Calculated properties

crystal; space group; case; functional; result; experiment
TaNbPt; Fmmm; fixed TaNbNi cell; r2SCAN meta-GGA; DOS near E_F (about ±0.2 eV) 0.750 states/eV per atom; -
IrNiP; P4/nmm; -; HSE06 hybrid DFT; DOS near E_F (about ±0.2 eV) 0.057 states/eV per atom; -
Ir8Ag; I4/mmm; -; MVS; DOS near E_F (about ±0.2 eV) 0.989 states/eV per atom; -
SnPt2S2Se4; P3m1; +0.75% axial strain in the [0001] direction; HSE06+D3(BJ); "DOS near E_F (about ±0.2 eV) 0.048 states/eV per atom; elastic strain energy 0.093 meV atom⁻¹; uniaxial tensile stress (negative in compression) 0.239 GPa"; -
CaCu2Al; R-3m; on the lattice of BaCu2Al; WC; "DOS near E_F (about ±0.2 eV) 0.476 states/eV per atom; average electron speed at the Fermi level 7.166 10⁵ m/s"; -
PoSe3; Im-3m; under biaxial strain of +2.25% in the (001) plane, other dimensions fixed; r2SCAN+SOC; "DOS near E_F (about ±0.2 eV) 0.544 states/eV per atom; average electron speed at the Fermi level 10.82 10⁵ m/s"; -
CuCrS2; R3m; -; DFT-LDA; "DOS near E_F (about ±0.2 eV) 0.471 states/eV per atom; average electron speed at the Fermi level 3.455 10⁵ m/s; spin polarization around the Fermi energy 94.42 %; largest on-site spin moment 3.235 μB"; ordered moment = 2.37 μB (for Cr, by neutron diffraction)
Mn3Pt7; C2/m; -3% uniaxial strain along [010], other dimensions held; DFT (PBEsol); "DOS near E_F (about ±0.2 eV) 0.863 states/eV per atom; spin polarization around the Fermi energy 39.23 %; largest on-site spin moment 3.645 μB; elastic strain energy 13.92 meV atom⁻¹; uniaxial tensile stress (negative in compression) -10.31 GPa"; -
Ba4AgAu2Bi; R-3m; -; SOGGA11; DOS near E_F (about ±0.2 eV) 0.628 states/eV per atom; -
ErAlSi2; P-3m1; -; HISS; "DOS near E_F (about ±0.2 eV) 0.240 states/eV per atom; spin polarization around the Fermi energy -4.94 %; largest on-site spin moment 3.021 μB"; -
Sc3RhIr2Ge3; Amm2; -; vdW-DF-cx; DOS near E_F (about ±0.2 eV) 0.336 states/eV per atom; -
In4SeS4; C2/m; -; r2SCAN meta-GGA; DOS near E_F (about ±0.2 eV) 0.245 states/eV per atom; -